WC predicts that CuAu-I ordered InGaAs2 in P-4m2 (remark: doubtful: it includes the strain energy of another functional's geometry) has a structural energy difference relative to the Cmmm form of -387.8 meV atom⁻¹.

HSE predicts that LaTaO4 in Pbca ((001) plane strained biaxially by +1.2%) has a V/N of 14.0 Å3/atom. As measured, unstrained LaTaO4 (Pbca) has a volume of 13.66 Å³/atom (diffraction).

rSCAN gives MgZn5S5Se in P3m1 a reciprocal of the direction-averaged inverse hole effective mass of 0.466 m0.

TPSS predicts that KCN in R3m (pressure: 10 GPa) has an electron band mass of 0.74 m0.

r2SCAN+rVV10 predicts that β-SnSe in Cmcm (-3% biaxial strain in the (001) plane) has a V/N of 25.4 Å3/atom. When unstrained SnSe (Fm-3m) is measured, the volume is 27.27 Å³/atom (diffraction).

r2SCAN+D3(BJ) gives Bi2Te3 in C2/m (pressure: 1.5 GPa) a computed bandgap energy of 0.00 eV. In experiments on Bi2Te3 (rhombohedral tetradymite, R-3m) at ambient pressure, the band gap is 0.13 eV (earlier experiments).

HSE predicts that Y4AlP5 in I4/m has a mean density of states in a window of roughly ±0.2 eV centred on EF of 0.027 states/eV per atom.

rSCAN predicts that Mg2LiAlTe4 in I-42m has a computed direct gap Eg,dir of 2.958 eV.

WC gives Ag4Cd4Bi in I4/mmm (remark: doubtful: it includes the strain energy of another functional's geometry) a formation energy from the elements of 0.01 eV per atom.

r²SCAN predicts that SnCdO2 in P21/m has a lattice parameter a of 5.109 Å, a lattice constant b of 3.522 Å, a cell parameter along the c axis of 7.778 Å, a mass per unit volume of 6.362 g cm⁻³, a ⟨dNN⟩ of 2.121 Å and a β (conventional cell) of 101.1 deg.

r²SCAN gives In6N3PAs2 in P3m1 (P3m1-ordered, unlike-pair fraction 17%) a computed bandgap energy of 0.00 eV.

AM05 gives MgMn2Hg2Te5 in Cm (spin polarization neglected) (remark: doubtful: it includes the strain energy of another functional's geometry) an energy relative to the FM-initialized state of 1746 meV per Mn atom.

PET-OMAD-S+D3(BJ) (machine-learned potential) predicts that BeZn2Se2Te in P3m1 ((10-10) plane strained biaxially by +2.25%) has a strain energy per atom of 7.999 meV atom⁻¹ and an average of the two in-plane principal stresses (tension taken as positive) of 2.587 GPa.

r²SCAN predicts that WCoNi6 in Fmmm has a total magnetic moment per atom of 0.40 μB/atom.

HSE predicts that CsYS2 in R-3m has a V/N of 29.0 Å3/atom.

GGA-PBEsol gives MgAl2Se4 in Ima2 (C2 ordering) a formation energy from the elements of -0.91 eV per atom.

HSE predicts that Ba3SrSn2O6 in P-3m1 has a formation energy from the elements of -2.28 eV per atom.

PET-MAD-S 1.6 (machine-learned potential) predicts that Sr3MoS6 in P21/c has a VRH shear modulus G of 18.57 GPa, a polycrystalline Young's modulus (Hill) of 49.93 GPa, a ν_VRH of 0.344, a polycrystalline longitudinal sound velocity of 4.626 km s⁻¹, a transverse sound velocity vt of the polycrystalline aggregate of 2.255 km s⁻¹ and an elastic Debye temperature θD of 257.7 K.

SOGGA predicts that SrMg2La in Fm-3m has a computed bandgap energy of 0.00 eV.

GGA-PBEsol gives a sheet of InSiTe3 a reciprocal of the direction-averaged inverse hole effective mass of 0.302 m0.

GGA-PBEsol predicts that V2CoGa in Ama2 has a formation energy from the elements of -0.26 eV per atom.

GGA-PBEsol gives Ta3HgN in Cmcm a computed bandgap energy of 0.00 eV.

LAK predicts that PbSiAs2 in I-42d has a computed bandgap energy of 0.24 eV.

GGA-PBEsol predicts that ZnIrBr6 in R-3 has a formation energy from the elements of -0.54 eV per atom.